With rev-vdW-DF2, we obtain for Bi1 Ge2 Sb3 Te8 (R3m, No. 160) (-1.5% isotropic strain within the (0001) plane) a cell parameter a of 4.236 Å, a cell length c of 84.05 Å, a ρ_calc of 6.637 g cm⁻³, a mean NN distance of 2.991 Å, a d_min(Te–first shell) of 2.835 Å and a maximum distance from Te to its first-shell neighbors of 3.251 Å.
With PBE+D3(BJ), we obtain for Bi1 Sb1 Se3 (R3m, No. 160) a cell parameter a of 4.085 Å, a cell length c of 28.24 Å, a ρ_calc of 6.928 g cm⁻³ and a mean NN distance of 2.865 Å.
Calculations on Mo1 O6 W1 (Imma, No. 74) (+1% strain applied along the [010] axis) with r2SCAN yield a cell parameter a of 7.493 Å, a lattice constant b of 7.562 Å, a cell length c of 7.995 Å, a ρ_calc of 5.510 g cm⁻³, a mean NN distance of 1.816 Å and a d_min(Mo–first shell) of 1.722 Å.
With PBE, we obtain for vacancy-ordered double perovskite Rb2SnBr6 (Fm-3m, No. 225) a cell parameter a of 11.00 Å, a ρ_calc of 3.839 g cm⁻³, a mean NN distance of 2.926 Å, a d_min(Br–first shell) of 2.651 Å and a maximum distance from Br to its first-shell neighbors of 2.651 Å. Measurements on it find a = 10.678 Å (powder X-ray diffraction).
Calculations on C2 Ge1 In4 (R3m, No. 160) (pressurized to 8 GPa) with rev-vdW-DF2 yield a cell parameter a of 3.426 Å, a cell length c of 37.99 Å, a ρ_calc of 7.172 g cm⁻³, a mean NN distance of 2.370 Å, a d_min(C–first shell) of 2.128 Å and a maximum distance from C to its first-shell neighbors of 2.329 Å.
Calculations on anatase HfO2 with PBE yield a cell parameter a of 4.005 Å, a cell length c of 10.58 Å, a ρ_calc of 8.238 g cm⁻³ and a mean NN distance of 2.066 Å. In experiments on HfO2 (phase not stated), the density is 10.2 g/cm³.
Calculations on EuIr2As2 (P3221) with PBE+U yield a cell parameter a of 7.023 Å and a cell length c of 7.379 Å.
Calculations on Lu1 O4 Ta1 (P2/c, No. 13) (+3% isotropic strain within the (001) plane) with PBE yield a cell parameter a of 5.156 Å, a lattice constant b of 5.928 Å, a cell length c of 5.124 Å, a ρ_calc of 8.913 g cm⁻³, a mean NN distance of 1.992 Å and a d_min(Lu–first shell) of 2.203 Å. As measured, Lu1 O4 Ta1 (M'-type fergusonite, P2/a, P2/c) has a = 5.237, b = 5.424, c = 5.058 Å (ceramic, P2/a setting, powder XRD, on the paper's own axes). As measured, unstrained Lu1 O4 Ta1 (phase not stated) has a density of 9.75 g/cm³.
With r2SCAN, we obtain for Cu3 Li1 Ni3 Sn1 (Amm2, No. 38) (-0.8% isotropic strain within the (100) plane) a cell parameter a of 4.212 Å, a lattice constant b of 5.145 Å, a cell length c of 8.970 Å, a ρ_calc of 8.411 g cm⁻³, a mean NN distance of 2.502 Å and a d_min(Cu–first shell) of 2.478 Å.
With PBEsol, we obtain for Ca1 Na3 Se4 Y1 (P-43m, No. 215) a cell parameter a of 6.481 Å, a ρ_calc of 3.134 g cm⁻³ and a mean NN distance of 2.792 Å.
With LDA, we obtain for Al3 Ga3 N2 P4 (Cm, No. 8) (+0.8% isotropic strain within the (010) plane) a cell parameter a of 13.44 Å, a lattice constant b of 3.583 Å, a cell length c of 8.687 Å, a ρ_calc of 3.655 g cm⁻³, a mean NN distance of 2.101 Å and a d_min(P–first shell) of 2.252 Å.
Calculations on cubic BaZrO3 (Pm-3m, No. 221) with PBE yield a cell parameter a of 4.236 Å, a ρ_calc of 6.042 g cm⁻³, a mean NN distance of 2.293 Å, a d_min(Ba–first shell) of 2.995 Å and a maximum distance from Ba to its first-shell neighbors of 2.995 Å. Measurements on it find a = 4.193 Å (cubic perovskite) and a density of 6.26 g/cm³ (cubic, theoretical (X-ray) density).
Calculations on As1 Mg3 P1 (Pmm2, No. 25) (-3% isotropic strain within the (010) plane) with PBEsol yield a cell parameter a of 4.104 Å, a lattice constant b of 4.408 Å, a cell length c of 6.013 Å, a ρ_calc of 2.729 g cm⁻³, a mean NN distance of 2.567 Å and a d_min(As–first shell) of 2.625 Å.
Calculations on TiTaO4 (P-4m2) (at 8 GPa) with PBEsol yield a cell parameter a of 3.428 Å, a cell length c of 4.943 Å, a ρ_calc of 8.369 g cm⁻³, a mean NN distance of 1.974 Å, a d_min(Ti–first shell) of 1.981 Å and a maximum distance from Ti to its first-shell neighbors of 1.981 Å.
Calculations on Al3 As1 N1 P1 (P3m1, No. 156) with PBEsol yield a cell parameter a of 3.661 Å, a cell length c of 9.108 Å, a ρ_calc of 3.155 g cm⁻³, a mean NN distance of 2.153 Å, a d_min(As–first shell) of 2.360 Å and a maximum distance from As to its first-shell neighbors of 2.432 Å.
Calculations on Cu1 Zr1 (Cm, No. 8) (+0.5% isotropic strain within the (001) plane) with r2SCAN yield a cell parameter a of 6.602 Å, a lattice constant b of 8.273 Å, a cell length c of 5.236 Å, a ρ_calc of 7.367 g cm⁻³, a mean NN distance of 2.636 Å and a d_min(Zr–first shell) of 2.654 Å. Experiment gives unstrained Cu1 Zr1 (amorphous, metallic glass) a density of 7.33 g/cm³.